Simulation summary

Q: What does PET-OMAD-S (machine-learned potential) give for Ta3W4Nb in Pmm2 (remark: without LO-TO splitting)?
A: The highest phonon wavenumber at q = 0 (without LO–TO splitting) is 263 cm-1.

Q: What does PET-OMat-S (machine-learned potential) give for TiGaSi in Cmcm (9 GPa) (remark: without LO-TO splitting)?
A: The highest phonon wavenumber at q = 0 (without LO–TO splitting) is 428 cm-1.

Task: estimate the DFT-PBEsol result for MoP in P-6m2 (+2.4% shear strain between [11-20] and [0001]) (remark: without LO-TO splitting).
Answer: highest phonon wavenumber at q = 0 (without LO–TO splitting) 433 cm-1
When unstrained MoP (P-6m2) is measured, the highest zone-centre phonon is 409 cm⁻¹ (single crystal, Raman at room temperature).

Q: What does DFT-r2SCAN give for In2B3P4As in R3m (remark: without LO-TO splitting)?
A: The highest phonon wavenumber at q = 0 (without LO–TO splitting) is 770 cm-1.

Task: estimate the DFT-PBEsol result for Ag3Cd2BiO6 in C2/m (biaxially strained by -1% in the (010) plane) (remark: without LO-TO splitting).
Answer: highest phonon wavenumber at q = 0 (without LO–TO splitting) 573 cm-1

Q: What does PET-OMAD-S (machine-learned potential) give for Pt2CuAl in P4/mmm (remark: without LO-TO splitting)?
A: The highest phonon wavenumber at q = 0 (without LO–TO splitting) is 260 cm-1.

Task: estimate the PET-OMat-S (machine-learned potential) result for Cs3NbO2S2 in Imm2 (remark: without LO-TO splitting).
Answer: highest phonon wavenumber at q = 0 (without LO–TO splitting) 792 cm-1

Task: estimate the MACE-MPA-0 (machine-learned potential) result for BaScZn2Ge2 in P-3m1 (remark: without LO-TO splitting).
Answer: highest phonon wavenumber at q = 0 (without LO–TO splitting) 213 cm-1

Q: What does PET-MAD-S 1.6 (machine-learned potential) give for Sc2AlN3 in C2/m (remark: without LO-TO splitting)?
A: The highest phonon wavenumber at q = 0 (without LO–TO splitting) is 763 cm-1.

Q: What does SOGGA11 give for InBiO4 in P2/c (remark: without LO-TO splitting)?
A: The highest phonon wavenumber at q = 0 (without LO–TO splitting) is 633 cm-1.

Q: What does DFT-PBEsol give for Ga2AlBN4 in R3m (remark: without LO-TO splitting)?
A: The highest phonon wavenumber at q = 0 (without LO–TO splitting) is 1118 cm-1.

Q: What does DFT-PBEsol give for LaRh2Zn3 in P6/mmm (-1% uniaxial deformation along [1-100]) (remark: without LO-TO splitting)?
A: The highest phonon wavenumber at q = 0 (without LO–TO splitting) is 246 cm-1.

Q: What does DFT-PBEsol give for Y2ZrN3 in I4/mmm (remark: without LO-TO splitting)?
A: The highest phonon wavenumber at q = 0 (without LO–TO splitting) is 551 cm-1.

Task: estimate the DFT (LDA) result for CsNbO3 in R3m (remark: without LO-TO splitting).
Answer: highest phonon wavenumber at q = 0 (without LO–TO splitting) 595 cm-1

Task: estimate the DFT-PBEsol result for ZnIn4As4S in R3m (remark: without LO-TO splitting).
Answer: highest phonon wavenumber at q = 0 (without LO–TO splitting) 297 cm-1

Q: What does DFT-PBEsol give for Hg4CdSeTe4 in R3m (on the lattice of Hg4ZnSeTe4) (remark: without LO-TO splitting)?
A: The highest phonon wavenumber at q = 0 (without LO–TO splitting) is 169 cm-1.